NiF3 in R-3 | DFT (PBEsol) | atomic volume 10.7 Å3/atom
PtTiZr₂S₈ in P2/m | rev-vdW-DF2 | atomic volume 20.6 Å3/atom
Cu₂NiLa in P1̄ | DFT (r2SCAN) | atomic volume 17.0 Å3/atom
HfO₂ in Pbcn | hybrid DFT (HSE06) | atomic volume 12.1 Å3/atom; vs experimental value: HfO2 (P21/c): volume 11.53 Å³/atom (diffraction)
AuVTi₂ in Ama2 | DFT (r2SCAN) | atomic volume 15.6 Å3/atom
Rb₂N₃I in P4/mbm | DFT (r2SCAN) | atomic volume 26.6 Å3/atom
Bi₃As₅Te₆ in Pm | DFT (PBEsol) | atomic volume 28.3 Å3/atom
BiCu₂In₂Sb in P4̄m2 | DFT (r2SCAN) | atomic volume 22.9 Å3/atom
VNbIn₂O₈ in Amm2 | DFT (PBEsol) | atomic volume 14.2 Å3/atom
Ga₃Ti₄ in Cmmm | SevenNet-0 (machine-learned potential) | atomic volume 16.5 Å3/atom
BiAlO3 in Pcca | MACE-MPA-0 (machine-learned potential) | atomic volume 13.9 Å3/atom
YbNi in Pnma | DFT (PBEsol) | atomic volume 19.0 Å3/atom
NiPdCo₂Ge₈ in C2 | DFT (PBEsol) | atomic volume 14.9 Å3/atom
Mo₃WP₆As₂ in Cm | DFT (PBEsol) | atomic volume 14.9 Å3/atom
BiGaPd₂Ti₂ in I4̄2d | DFT (PBEsol) | atomic volume 18.8 Å3/atom
NaTaOCl4 in C2/m | r2SCAN+D3(BJ) | atomic volume 22.2 Å3/atom
Sr₈TeSe₅ in C2/m | DFT (PBEsol) | atomic volume 34.4 Å3/atom
ScSbO4 in Cmmm | MACE-MPA-0 (machine-learned potential) | atomic volume 12.3 Å3/atom
Ga5P2As2Sb in C2 | DFT (PBEsol) | atomic volume 22.6 Å3/atom
Al₄RuMo in Cmmm | PET-OMAD-S (machine-learned potential) | atomic volume 14.3 Å3/atom
Nb₁₀Se₃O in Amm2 | HSE06+D3(BJ) | atomic volume 16.3 Å3/atom
Cu6Ru6Nb3Ir in P3m1 | DFT (r2SCAN) | atomic volume 13.8 Å3/atom
In₄Zr₃HfN₈ in I4mm | PET-MAD-S 1.6 (machine-learned potential) | atomic volume 12.4 Å3/atom
Fe4AsP3Se4 in P1 | DFT (PBEsol) | atomic volume 14.5 Å3/atom
Ni2BiSbP2 in P21 | DFT (PBEsol) | atomic volume 16.9 Å3/atom
Ga₃PAsSb in Cmc2₁ | hybrid DFT (HSE06) | atomic volume 23.9 Å3/atom
ZrNI in P4/nmm | SevenNet-l3i5+D3(BJ) (machine-learned potential) | atomic volume 21.8 Å3/atom
Ge₂SnN₄ in R3m | SevenNet-0 (machine-learned potential) | atomic volume 11.5 Å3/atom
MgRb₂Cl₂I₂ in I4/mmm | DFT (PBEsol) | atomic volume 33.1 Å3/atom
Hf2TaNb3W2Si4 in Pm | DFT (r2SCAN) | atomic volume 16.2 Å3/atom
Hg₃ZnMg₄F₈ in R3̄m | PET-MAD-S 1.6 (machine-learned potential) | atomic volume 17.2 Å3/atom
VWGe4 in C2/m | DFT (r2SCAN) | atomic volume 14.8 Å3/atom